Co3Ga (I4/mmm)
functional: DFT-LDA
mean density of states in a window of roughly ±0.4 eV centred on E_F: 1.465 states/eV per atom
degree of spin polarisation around E_F: -48.82 %
largest on-site spin moment: 1.394 Bohr magnetons

HgNi4Hf (#216)
functional: DFT (PBEsol)
E_form: -0.38 eV per atom

Mg4CaBaSb4 (#65), 1 + 1 superlattice
functional: SG4
R(589 nm): 49.25 %
refractive index at a wavelength of 589 nm: 4.539
k (589 nm): 2.258
refractive index at a wavelength of 193 nm: 0.609
k (193 nm): 2.020

VTiB2 (#14), 2 + 2 superlattice
functional: DFT (PBEsol)
volume per atom: 9.6 Å3/atom

SrPdAu4 (P-6m2)
functional: DFT-LDA
mean density of states in a window of roughly ±0.4 eV centred on E_F: 0.278 states/eV per atom

Al2Ni3Ta (#123)
functional: r2SCAN meta-GGA
E_form: -0.52 eV per atom

Nb2S3 (#11)
functional: r2SCAN meta-GGA
mass density: 5.146 g/cm^3
mean nearest-neighbour distance: 2.457 angstrom
unit cell dimension a: 6.227 angstrom
lattice parameter b: 3.374 angstrom
c: 8.879 angstrom
β angle of the conventional unit cell: 102.7 degrees
observed: Nb2S3 (phase not stated): density = 6 g/cm³ (x-ray)

IrTi4 (#87)
functional: DFT (PBEsol)
volume per atom: 15.5 Å3/atom

RuOsN4 (#10), 1 + 1 superlattice
functional: r2SCAN meta-GGA
volume per atom: 9.0 Å3/atom

Al6NbTa (#123), 1 + 1 superlattice
functional: MS-PBEl
mean density of states in a window of roughly ±0.4 eV centred on E_F: 0.171 states/eV per atom

PdCuTe2Se2 (P2/m), 1 + 1 superlattice
functional: HSEsol
volume per atom: 20.8 Å3/atom

MgSr3Se2S2 (#99), 2 + 2 superlattice
functional: WC
hole effective mass (harmonic mean over directions): 0.463 m0

Zr2Co (I4/mmm)
functional: DFT (PBEsol)
E_form: -0.20 eV per atom
observed: Zr2Co (I4/mcm): formation enthalpy = -79.3 kJ/mol (by direct synthesis calorimetry)

ZrHfGe4 (#38), 1 + 1 superlattice
functional: vdW-DF3-opt2
computed E_g: 0.00 eV

CuAuCs2Te2 (#12)
functional: PET-OMat-S+D3(BJ) (machine-learned potential)
B_0: 11 GPa

CaTlSCl, sheet, two layers, parallel, Tl over Ca
functional: LAK
computed E_g: 1.09 eV

Ni2AsSe2, sheet
functional: vdW-DF
mean density of states in a window of roughly ±0.2 eV centred on E_F: 0.514 states/eV per atom

CuBa2LiO4 (#123)
functional: BEEF-vdW
computed E_g: 0.37 eV

BaSrLa2N2O2 (R3m), 1 + 1 superlattice
functional: BEEF-vdW
volume per atom: 19.4 Å3/atom

Zr2CN (#123), 1 + 1 superlattice
functional: DFT (PBEsol)
Debye characteristic temperature from elastic data: 729.4 K

MgNbFeCo (P4/nmm), 1 + 1 superlattice
functional: mBEEF
mean density of states in a window of roughly ±0.4 eV centred on E_F: 0.276 states/eV per atom

GaTiZrC (#6), 2 + 2 superlattice
functional: SevenNet-0 (machine-learned potential)
volume per atom: 15.5 Å3/atom

ScAuCd (P4/mmm)
functional: DFT-LDA
mean density of states in a window of roughly ±0.4 eV centred on E_F: 0.575 states/eV per atom

Bi4Pb2ZnMg (#123), 2 + 2 superlattice
functional: MS-B86bl
remark: doubtful: it includes the strain energy of another functional's geometry
E_form: 0.06 eV per atom

VHf4 (#12)
functional: r2SCAN meta-GGA
net spin moment: 0.43 Bohr magnetons per atom

GaInCu2Ag2Sc2 (#115), 1 + 1 superlattice
functional: PET-MAD-S 1.6 (machine-learned potential)
B_0: 91 GPa

ZrTiO4 (Pmma), 2 + 2 superlattice
functional: DFT (PBEsol)
volume per atom: 11.6 Å3/atom

AlAu2 (#62)
functional: OFR2
remark: doubtful: it includes the strain energy of another functional's geometry
E_form: -0.32 eV per atom
observed: AlAu2 (γ): formation enthalpy = -104.7 kJ/mol, or -0.3617 eV/atom

AgCuCo4 (#123), 1 + 1 superlattice
functional: SevenNet-0 (machine-learned potential)
remark: doubtful: it relaxed to a cell whose proportions differ from the given one's by over 8%
G_Hill: 51.75 GPa
VRH Young's modulus: 142.2 GPa
Poisson's ratio from the Hill-averaged bulk and shear moduli: 0.374
speed of sound (longitudinal, polycrystalline): 5.282 km/s
transverse sound velocity v_t of the polycrystalline aggregate: 2.367 km/s
Debye characteristic temperature from elastic data: 345.3 K

AuLa2LiO2TeS (#6), 2 + 2 superlattice
functional: MACE-MPA-0+D3(BJ) (machine-learned potential)
B_0: 70 GPa

Ti4Fe3Ir (P4/mmm)
functional: r2SCAN meta-GGA
remark: doubtful
mean density of states in a window of roughly ±0.4 eV centred on E_F: 0.538 states/eV per atom
degree of spin polarisation around E_F: 17.45 %
largest on-site spin moment: 1.464 Bohr magnetons
m_L (most magnetic element): 0.025 Bohr magnetons

CuZr2P2 (#194)
functional: r2SCAN meta-GGA
mass density: 6.207 g/cm^3
mean nearest-neighbour distance: 2.437 angstrom
unit cell dimension a: 3.800 angstrom
c: 13.18 angstrom
mean nearest-neighbour (NN) distance of phosphorus for a coordination number of 3: 2.397 angstrom